Simulation summary

1. NaLi5P2 [P3m1]: PBEsol lowest optical phonon at the zone centre (negative if imaginary) 112.7 cm⁻¹
2. B2Te5 [I4/m]: MACE-MPA-0 (machine-learned potential) lowest optical phonon at the zone centre (negative if imaginary) 18.00 cm⁻¹
3. silver(I,III) oxide [P42/mmc], +1.5% biaxial strain in the (001) plane: PBEsol lowest optical phonon at the zone centre (negative if imaginary) 121.5 cm⁻¹
4. KNaH2 [P4/mmm], +4.5% shear strain between [110] and [001]: PET-OMat-S (machine-learned potential) lowest optical phonon at the zone centre (negative if imaginary) -132.7 cm⁻¹
5. monoclinic hafnia: MACE-MPA-0 (machine-learned potential) lowest optical phonon at the zone centre (negative if imaginary) 96.15 cm⁻¹
6. Ta5C6 [P63/mcm]: SevenNet-0 (machine-learned potential) lowest optical phonon at the zone centre (negative if imaginary) 88.13 cm⁻¹
7. ordered CdS0.5Te0.5 [P3m1], +1% biaxial strain in the (0001) plane: PET-OMat-S (machine-learned potential) lowest optical phonon at the zone centre (negative if imaginary) 32.38 cm⁻¹
8. K4ZnSbAs [R3m]: PET-OMAD-S (machine-learned potential) lowest optical phonon at the zone centre (negative if imaginary) 25.19 cm⁻¹
9. delta′-LiAl3 [Pm-3m], +6.75% shear strain between [001] and [110]: PBE lowest optical phonon at the zone centre (negative if imaginary) 188.3 cm⁻¹
10. In5AlN6 [Pmm2]: r2SCAN lowest optical phonon at the zone centre (negative if imaginary) 67.94 cm⁻¹
11. B2 CoAl [Pm-3m], -0.5% biaxial strain in the (001) plane: LDA lowest optical phonon at the zone centre (negative if imaginary) 350.1 cm⁻¹
12. H2CdO2 [P-3m1], -1.5% uniaxial strain along [0001]: PBE+D3(BJ) lowest optical phonon at the zone centre (negative if imaginary) 236.1 cm⁻¹, mean electronic relative permittivity 3.566, long-wavelength refractive index (mean over directions) 1.888, birefringence (extraordinary less ordinary index) -0.213 [expt.: unstrained H2CdO2 (P-3m1): refractive index 1.802 (at 589 nm, in the basal plane)]
13. cubic aluminium phosphide, +1% biaxial strain in the (001) plane: PBEsol lowest optical phonon at the zone centre (negative if imaginary) 429.1 cm⁻¹, mean electronic relative permittivity 8.323, long-wavelength refractive index (mean over directions) 2.885, birefringence (extraordinary less ordinary index) -0.019 [expt.: unstrained AlP (F-43m): electronic permittivity 7.5 (300 K); unstrained AlP (zincblende, F-43m): refractive index 3 (300 K)]
14. ordered In0.2Al0.8N [R-3m], -0.75% biaxial strain in the (0001) plane: PBEsol lowest optical phonon at the zone centre (negative if imaginary) 118.8 cm⁻¹, mean electronic relative permittivity 5.942, long-wavelength refractive index (mean over directions) 2.438, birefringence (extraordinary less ordinary index) 0.073 [expt.: In0.2Al0.8N (alloy, P63mc): electronic permittivity 4.57 (film, in the basal plane, 300 K, spectroscopic ellipsometry), size of the birefringence 0.068 (film, at 413 nm, optically positive, spectroscopic ellipsometry)]
15. LiCa3MgB3N6 [R-3m], +2.4% biaxial strain in the (0001) plane: r2SCAN lowest optical phonon at the zone centre (negative if imaginary) 105.8 cm⁻¹, mean electronic relative permittivity 4.118, long-wavelength refractive index (mean over directions) 2.029, birefringence (extraordinary less ordinary index) -0.033
16. ZrSnTe4 [P-3m1]: rVV10 lowest optical phonon at the zone centre (negative if imaginary) 18.73 cm⁻¹